compound & symmetry & method & result & experiment \\
\hline
LaZn2Al2 & P4/nmm, #129 & r²SCAN & reflectance (λ = 450 nm) 57 %; reflectance (λ = 550 nm) 58 %; reflectance (λ = 633 nm) 58 %; reflectance (λ = 650 nm) 58 % & - \\
AgBi2F8 & C2/m, #12 & HSE06 & calculated direct band gap 2.21 eV; calculated band gap including spin-orbit coupling 2.13 eV & - \\
RbBiIn2Br6 & R3, #146 & r2SCAN+rVV10 & hole effective mass mh* in the (001) plane 3.2 m_e; c-axis hole mass mh,c 14 m_e & - \\
C2H4AgN3S2 & P21/c & r2SCAN+rVV10 & atomic volume 12.5 Å³ per atom & volume 14.31 Å³/atom (diffraction) \\
Sc4PdCu2Ga & R-3m, #166 & r²SCAN & rigidity modulus 43.3 GPa; Young's modulus (Y) 113 GPa; Poisson's ratio σ 0.31; theoretical density 5.68 g cm⁻³; K 99.2 GPa; universal elastic anisotropy index 0.63 & - \\
Tl2FeBr2F2 & C2/m, #12 & r2SCAN+U+rVV10 shifted to the HSE06 gap & n∞ 2.07; electronic contribution to the dielectric constant 4.28; RI at 589 nm 2.15; birefringence in the long-wavelength limit 0.065; optical birefringence at 589 nm 0.080; Abbe number Vd 19 & - \\
Sr3Zn2In3 & Cmcm, #63 & r²SCAN & average net Bader charge per Sr atom 1.32 e; average net Bader charge per Zn atom -0.60 e; average net Bader charge per In atom -0.91 e & - \\
Zr2FeNiSb2 & I-42d, #122 & r²SCAN & B0 141 GPa & - \\
Cs2TeF7 & C2/c, #15 & r²SCAN & conduction-band effective mass along b 7.8 m_e; electron effective mass me* at 11° from a 13 m_e; me* at 11° from the ab-plane normal 26 m_e & - \\
CaRhTeO6 & P312, #149 & r²SCAN & stiffness matrix element C11 254 GPa; stiffness matrix element C12 118 GPa; stiffness matrix element C13 64.6 GPa; stiffness matrix element C33 115 GPa; stiffness matrix element C44 48.4 GPa; stiffness matrix element C15 -10.9 GPa & - \\
Tl6PaCl12 & R-3 & r2SCAN+rVV10 & E_f -1.42 eV atom⁻¹ & - \\
Ba2Ag3AlSn4 & P-4m2, #115 & r²SCAN & average net Bader charge per Ba atom 1.27 e; average net Bader charge per Ag atom -0.50 e; average net Bader charge per Al atom 0.85 e; average net Bader charge per Sn atom -0.47 e & - \\
C10H6Br2 & Pnma & r2SCAN+rVV10 shifted to the HSE06 gap & calculated optical absorption onset relative to Eg 0.21 eV; absorption threshold for vertical transitions at α = 10 μm⁻¹ 3.12 eV; direct absorption coefficient at 589 nm 0.089 per μm; ideal solar cell efficiency for a 0.5 μm thick absorber with direct absorption only 14.6 % & - \\
C14H13PS & P2_1, #4 & r2SCAN+rVV10 & VB1–VB2 splitting 0.00 eV & - \\
Cs2Sr2BiAs & P4mm, #99 & r2SCAN+rVV10 & calculated Eg^dir (with SOC) 0.99 eV & - \\
Sr5Pd2Au2 & Cmce, #64 & r²SCAN & theoretical density 6.38 g cm⁻³ & - \\